- Sr2PtRh3 (R-3m): HSE06 energy of formation -0.50 eV per atom
- Sc-Zr-Ru-Fe compound ScZrRuFe (F-43m): r2SCAN lattice constant a 6.359 Å, density 7.572 g/cm³, mean distance to the nearest neighbour 2.753 Å
- BaAlZn2Ga2 (P-3m1): r2SCAN density 5.607 g/cm³, mean distance to the nearest neighbour 2.738 Å, lattice constant a 4.376 Å, lattice constant c 7.759 Å, mean distance from the Al site to its 12 nearest neighbours 2.907 Å
- Li-Sc-Cu compound LiScCu4 (F-43m): LAK density of states within about 0.2 eV of the Fermi level 0.624 states/eV per atom
- Sr2IrNiO6 (I4/m): PBEsol energy of formation -1.71 eV per atom
- Cd2MnI5Cl (Cm): r²SCAN+rVV10 mean electron mass 0.72 electron masses
- Na2PbGeTeSe3 (Cm): PBEsol volume 26.0 Å³ per atom
- BiSbTe2Br2 (Pm): MACE-MPA-0+D3(BJ) (machine-learned potential) lowest optical phonon at the zone centre (negative if imaginary) 45.84 cm⁻¹
- LuH2I (R-3m): optPBE-vdW bulk modulus 34 GPa
- zinc selenide ZnSe: CHGNet 0.3.0 (machine-learned potential) volume 23.7 Å³ per atom [experiment: volume = 22.76 Å³/atom (diffraction)]
- Ca5As5P3 (Cm): LAK (remark: doubtful: it includes the strain energy of another functional's geometry) energy of formation -0.95 eV per atom
- MgB2C2 (Pnnm): PBEsol shear modulus (Hill average) 122.1 GPa, Young's modulus (Hill average) 284.7 GPa, Poisson's ratio (Hill average) 0.166, longitudinal speed of sound in a polycrystal 10.96 km/s, transverse speed of sound in a polycrystal 6.936 km/s
- iron cobalt antimonide FeCo2Sb (I4/mmm), -1.5% biaxial (001) strain at constant perpendicular cell length: PBEsol lowest optical phonon at the zone centre (negative if imaginary) 154.2 cm⁻¹
- InAl2P2As (P3m1): LDA hole mass (harmonic mean over directions) 0.249 m_e
- Y2SbSe (P4/mmm): r2SCAN energy of formation -1.72 eV per atom
- ZrTa2AlC2 (P63mc): MACE-MPA-0 (machine-learned potential) energy of formation -0.65 eV per atom
- mercury zinc sulfide Hg3ZnS4 (I-42m): Stillinger-Weber (force field) (remark: without LO-TO splitting) top optical phonon 413 cm⁻¹
- Ca3SeC3 (P-6m2): HSE06 calculated band gap 1.93 eV
- Li2ClI (I-42d): HSE06 calculated band gap 5.51 eV
- NaAgLiRhH6 (F-43m): PET-OMAD-S (machine-learned potential) elastic Debye temperature 417.0 K
- Mg3Hg3Se4Te2 (P3m1): PBEsol elastic constant C44 11.57 GPa, Poisson's ratio (Hill average) 0.363, longitudinal speed of sound in a polycrystal 3.260 km/s, transverse speed of sound in a polycrystal 1.512 km/s, elastic Debye temperature 164.2 K
- Mo-Nb-W compound MoNb2W3 (P4/mmm): PBEsol+DMFT largest lasting moment of a d shell in the paramagnet 0.044 μB, largest instantaneous moment of a d shell 1.718 μB, mass enhancement of the quasiparticles 1.032
- Co-Ni-Ga compound CoNi2Ga3 (P4/mmm), at a pressure of 8 GPa: r2SCAN change in volume -3.893 %
- MgTlO6I (P312): LDA bulk modulus 136 GPa